Calculated properties

| compound | space group | functional | remark | result | lab value |
|---|---|---|---|---|---|
| VNBr2 | C2/m | r²SCAN+rVV10 | - | maximum magnetic moment on an individual atom 1.77 Bohr magnetons; magnetization 0.00 T; ferromagnetic stabilization energy relative to the lowest competing magnetic order -160 meV per magnetic atom | - |
| Hf₃Co₂IrSn₃ | P-62m | r²SCAN | - | maximum magnetic moment on an individual atom 1.24 Bohr magnetons; magnetization 0.00 T; Fermi-level spin polarization magnitude 0.0 %; ferromagnetic stabilization energy relative to the lowest competing magnetic order -69 meV per magnetic atom | - |
| Li₂Mn₃F₁₂ | R-3 | r²SCAN+U | the magnetic order is undecided | maximum magnetic moment on an individual atom 4.10 Bohr magnetons; magnetization 0.70 T; ferromagnetic stabilization energy relative to the lowest competing magnetic order 0.0 meV per magnetic atom | - |
| CrO | P4₂/mmc | r²SCAN+U | - | maximum magnetic moment on an individual atom 2.87 Bohr magnetons; magnetization 0.00 T; ferromagnetic stabilization energy relative to the lowest competing magnetic order -274.9 meV per magnetic atom | - |
| NaNdVO₄ | P-42₁m | r²SCAN+U | 4f moments left out | maximum magnetic moment on an individual atom 0.69 Bohr magnetons; magnetization 0.00 T; ferromagnetic stabilization energy relative to the lowest competing magnetic order -53.5 meV per magnetic atom | - |
| Gd₄O₅Se | P-3m1 | PBE | - | maximum magnetic moment on an individual atom 6.79 Bohr magnetons; magnetization 0.00 T; ferromagnetic stabilization energy relative to the lowest competing magnetic order -8 meV per magnetic atom | - |
| YFe₄N₄ | I4/m | r²SCAN | - | maximum magnetic moment on an individual atom 2.96 Bohr magnetons; magnetization 0.00 T; Fermi-level spin polarization magnitude 0.0 %; ferromagnetic stabilization energy relative to the lowest competing magnetic order -212 meV per magnetic atom | - |
| AgCoF₃ perovskite | - | r²SCAN+U | - | maximum magnetic moment on an individual atom 2.61 Bohr magnetons; magnetization 0.00 T; ferromagnetic stabilization energy relative to the lowest competing magnetic order -57 meV per magnetic atom | - |
| Ca3Mn2Ag2Bi4 | C2 | r²SCAN+rVV10 | - | maximum magnetic moment on an individual atom 4.18 Bohr magnetons; magnetization 0.00 T; ferromagnetic stabilization energy relative to the lowest competing magnetic order -92.3 meV per magnetic atom | - |
| Sr₄Fe₂Al₂O₁₁ | Cmmm | r²SCAN+U | - | maximum magnetic moment on an individual atom 3.10 Bohr magnetons; magnetization 0.00 T; ferromagnetic stabilization energy relative to the lowest competing magnetic order -198 meV per magnetic atom | - |
| Cu₂MnTe₂ | C2/m | r²SCAN+rVV10 | - | maximum magnetic moment on an individual atom 4.21 Bohr magnetons; magnetization 0.00 T; ferromagnetic stabilization energy relative to the lowest competing magnetic order -288 meV per magnetic atom | - |
| Mn₂CoGe₂ | Amm2 | r²SCAN | - | maximum magnetic moment on an individual atom 3.49 Bohr magnetons; magnetization 1.26 T; Fermi-level spin polarization magnitude 27 %; ferromagnetic stabilization energy relative to the lowest competing magnetic order 36 meV per magnetic atom | - |
| Co5Ni3 | P63/mmc | r²SCAN | - | maximum magnetic moment on an individual atom 2.02 Bohr magnetons; magnetization 1.56 T; Fermi-level spin polarization magnitude 74 %; ferromagnetic stabilization energy relative to the lowest competing magnetic order 111 meV per magnetic atom | - |
| MnVSe2 | R3m | r²SCAN | - | maximum magnetic moment on an individual atom 4.09 Bohr magnetons; magnetization 0.00 T; ferromagnetic stabilization energy relative to the lowest competing magnetic order -169 meV per magnetic atom | - |
| KMoF₄ | P2₁ | r²SCAN | - | maximum magnetic moment on an individual atom 1.65 Bohr magnetons; magnetization 0.00 T; ferromagnetic stabilization energy relative to the lowest competing magnetic order -23 meV per magnetic atom | - |
| γ-Fe₂SiO₄ | Fd-3m | r²SCAN | - | maximum magnetic moment on an individual atom 3.49 Bohr magnetons; magnetization 1.36 T; Fermi-level spin polarization magnitude 100 %; ferromagnetic stabilization energy relative to the lowest competing magnetic order 47 meV per magnetic atom | Fe2SiO4 (Pnma): ordered moment = 4 μB (for Fe, 4.2 K, Fe II site) |
| LaMnO₃ | R-3c | r²SCAN | - | maximum magnetic moment on an individual atom 3.39 Bohr magnetons; magnetization 0.78 T; Fermi-level spin polarization magnitude 100 % | LaMnO3 (Pnma): ordered moment = 3.7 μB (for Mn) |
| BaFe₂O₄ | P6₃22 | PBE | - | maximum magnetic moment on an individual atom 3.14 Bohr magnetons; magnetization 0.00 T | BaFe2O4 (Cmc21): ordered moment = 4.58 μB (for Fe) |
| MnSe | P4/nmm | PBE | - | maximum magnetic moment on an individual atom 3.62 Bohr magnetons; magnetization 0.00 T; Fermi-level spin polarization magnitude 0.0 %; ferromagnetic stabilization energy relative to the lowest competing magnetic order -251.4 meV per magnetic atom | - |
| CrNiAs | P-62m | r²SCAN+rVV10 | - | maximum magnetic moment on an individual atom 3.15 Bohr magnetons; magnetization 0.92 T; Fermi-level spin polarization magnitude 16 %; ferromagnetic stabilization energy relative to the lowest competing magnetic order 77 meV per magnetic atom | ordered moment = 1.25 μB (powder, for Cr, neutron diffraction), saturation moment per atom = 0.3713 μB (powder, 4.2 K, SQUID magnetometry) |
| CuMnSeI | P4/nmm | r²SCAN+rVV10 | - | maximum magnetic moment on an individual atom 4.04 Bohr magnetons; magnetization 0.00 T; ferromagnetic stabilization energy relative to the lowest competing magnetic order -446 meV per magnetic atom | - |
| KLaRe₂O₆ | Pmma | r²SCAN | - | maximum magnetic moment on an individual atom 1.06 Bohr magnetons; magnetization 0.00 T; ferromagnetic stabilization energy relative to the lowest competing magnetic order -371 meV per magnetic atom | - |
| YMn₄Al₈ | I4/mmm | r²SCAN | - | maximum magnetic moment on an individual atom 2.74 Bohr magnetons; magnetization 0.00 T; Fermi-level spin polarization magnitude 0.0 %; ferromagnetic stabilization energy relative to the lowest competing magnetic order -20 meV per magnetic atom | - |
| CePt₄Al₄ | P6₃/mmc | r²SCAN | the magnetic order is undecided | maximum magnetic moment on an individual atom 0.66 Bohr magnetons; magnetization 0.00 T; Fermi-level spin polarization magnitude 0.0 %; ferromagnetic stabilization energy relative to the lowest competing magnetic order -1 meV per magnetic atom | - |